First-principles data

PET-MAD-S 1.6 (machine-learned potential) predicts that Li2ScTaS4 in P2/m has a volume of 16.8 Å^3/atom.
LDA predicts that SnSiGe2 in P-4m2 has a volume of 24.5 Å^3/atom.
GGA-PBE predicts that MgCd3S4 in Amm2 (-1.5% uniaxial strain along [001]) has a volume of 25.1 Å^3/atom.
WC gives rock-salt germanium(II) telluride in Fm-3m (at 4 GPa) a volume of 25.1 Å^3/atom. In experiments on GeTe (Fm-3m) at ambient pressure, the volume is 27.16 Å³/atom (diffraction).
SevenNet-0 (machine-learned potential) gives Ga2BAs3 in P3m1 a volume of 19.9 Å^3/atom.
GGA-PBEsol predicts that Hf2Zr2C3N in R3m has a volume of 12.2 Å^3/atom.
r²SCAN gives HfZrGe2O8 in C222 a volume of 12.3 Å^3/atom.
PET-OMat-S (machine-learned potential) gives Sn3Si in P3m1 a volume of 32.3 Å^3/atom.
Vashishta (force field) predicts that silicon(IV) oxide (SiO2) in P6222 (-1% biaxial strain in the (11-20) plane) has a volume of 13.2 Å^3/atom. As measured, unstrained SiO2 (P6222) has a volume of 13.23 Å³/atom (diffraction).
PET-MAD-S 1.6 (machine-learned potential) predicts that ScBa2NbO6 in P4/mmm (+4.5% biaxial strain in the (001) plane) has a volume of 14.9 Å^3/atom.
r²SCAN predicts that Ca2HgB2O6 in R-3m has a volume of 12.4 Å^3/atom.
r²SCAN gives MoCo2 in Fd-3m (remark: doubtful) a volume of 12.3 Å^3/atom.
GGA-PBEsol predicts that In2Al2N3As in Cm (+1.2% uniaxial strain along [010]) has a volume of 15.4 Å^3/atom.
SevenNet-0 (machine-learned potential) predicts that HfNiGeSi in Pmn21 (-2.4% biaxial strain in the (010) plane) (remark: doubtful: it relaxed to a cell whose proportions differ from the given one's by over 8%) has a volume of 15.7 Å^3/atom.
GGA-PBE gives Ta2WSi6 in C222 a volume of 14.4 Å^3/atom.
PET-OMat-S (machine-learned potential) gives wurtzite InN in P63mc (+0.8% biaxial strain in the (0001) plane) a volume of 16.2 Å^3/atom. In experiments on unstrained InN (P63mc), the volume is 15.39 Å³/atom (diffraction).